DFT-LDA predicts that Pt7 Ti1 [I4/mmm, #139] has a calculated electronic band gap of 0.00 eV.
HSE predicts that Au1 La2 Si2 Zn1 [P-6m2, #187] has a calculated electronic band gap of 0.00 eV.
HISS gives a Ba1 O3 Pd1(11-20) slab [P6_3mc, #186] (slab thickness = 8.5 Å) a calculated electronic band gap of 3.57 eV.
r²SCAN+SOC gives the (10-10) surface of Ca2Pd4InSn [P-3m1] (11.8 Å film) a calculated electronic band gap of 0.00 eV.
HSE gives Cs3 H6 Ir1 [Fm-3m, #225] a calculated electronic band gap of 4.16 eV.
r²SCAN predicts that a K1 Te2 Y1(10-10) slab [R-3m, #166] (slab thickness = 5.1 Å) has a calculated electronic band gap of 0.97 eV.
HSE gives Cr1 Hf1 N4 Ti3 [Cm, #8] a calculated electronic band gap of 0.00 eV.
When AgGaS2 (Pna21) is measured, the band gap is 2.7 eV (nanostructure, 295 K, optical absorption). r²SCAN predicts that an orthorhombic silver gallium sulfide(010) slab (slab thickness = 4.0 Å) has a calculated electronic band gap of 2.87 eV.
AM05 gives Hg3CdS2Te2 [Cm] a calculated electronic band gap of 0.00 eV.
HISS gives a Ga1 La3 O1(110) slab [C2/m, #12] (slab thickness = 12.4 Å) a calculated electronic band gap of 0.00 eV.
HISS predicts that a Cd1 Hg1 S3 Zn1(100) slab [P2_1, #4] (slab thickness = 12.0 Å) has a calculated electronic band gap of 2.79 eV.
In experiments on ScNbO4 (P2/c), the optical gap is 4.8 eV (from a fit with excitons, not a Tauc plot, at room temperature, by diffuse reflectance, on a powder). HSE predicts that scandium niobate (ScNbO4) [Cmmm, #65] has a calculated electronic band gap of 3.65 eV.
HSE gives Al1 S1 Y3 [R-3m, #166] a calculated electronic band gap of 0.00 eV.
HSE gives a (100)-cut slab of Al1 Ga3 Zr3 (thickness ≈ 10 Å, indices referred to the ordered cell, In substituted for the outermost Al) a calculated electronic band gap of 0.00 eV.
HSE03 gives the (11-20) surface of Cr2C [R-3m] (5.5 Å film) a calculated electronic band gap of 0.00 eV.
In experiments on bulk Mg2Si (Fm-3m), the band gap is 0.77 eV (extrapolated to 0 K). HSE predicts that a (001) slab of magnesium silicide (Mg2Si) [Pnma, #62] (slab thickness = 16.0 Å) has a calculated electronic band gap of 0.00 eV.
DFT-LDA predicts that an In2 Sb1 Se1(110) slab [P4/mmm, #123] (slab thickness = 11.9 Å) has a calculated electronic band gap of 0.00 eV.
HSE gives a Co1 Fe1 Pd2(100) slab [I4/mmm, #139] (slab thickness = 5.6 Å) a calculated electronic band gap of 0.00 eV.
GW (G0W0@PBEsol) predicts that Li1 Na1 Te1 [Pnma, #62] has a calculated electronic band gap of 3.53 eV.
HSEsol gives the (110) surface of Ti3AlO [Cmcm] (8.7 Å film) a calculated electronic band gap of 0.00 eV.
HSE gives Ge1 Rh1 Sc1 [Pnma, #62] a calculated electronic band gap of 0.00 eV.
HSE12s gives an Al4 Cu1 Ni1 Ru2(100) slab [I4mm, #107] (slab thickness = 10.0 Å) a calculated electronic band gap of 0.00 eV.
r²SCAN+D3(BJ)+SOC predicts that a freestanding sheet of Hf3 Se6 Sn1 Te2 [Cm, #8] (1 monolayer) has a calculated electronic band gap of 0.00 eV.
HSE12s gives a freestanding sheet of Co1 Cr3 Te8 [C2/m, #12] (1 monolayer) a calculated electronic band gap of 0.00 eV.
When Zn0.40Cd0.60Te (alloy, F-43m) is measured, the band gap is 1.84 eV (film, 4.5 K, exciton photoluminescence plus binding energy). HSE predicts that a Cd3 Te5 Zn2(010) slab [Cm, #8] (slab thickness = 6.7 Å) has a calculated electronic band gap of 2.38 eV.
HSE gives the (100) surface of Ti3C [Immm] (9.1 Å film) a calculated electronic band gap of 0.00 eV.
HISS+SOC gives the (010) surface of Be2ZnTe3 [Cc] (12.2 Å film) a calculated electronic band gap of 2.67 eV.
PBEsol+D3(BJ) predicts that Br2 Cl4 K2 S1 [I4/m, #87] has a calculated electronic band gap of 1.90 eV.
HSE gives B2 Fe3 Ho1 [P6/mmm, #191] a calculated electronic band gap of 0.00 eV.
HSE gives the (11-20) surface of FePtPdNi [R3m] (8.0 Å film) a calculated electronic band gap of 0.00 eV.
HSE12 predicts that a Cd1 Pb2 S3(001) slab [Cmcm, #63] (slab thickness = 8.7 Å) has a calculated electronic band gap of 2.03 eV.
evGW0@r²SCAN gives Ba1 Ge3 Se2 Te2 [Pm, #6] a calculated electronic band gap of 0.47 eV.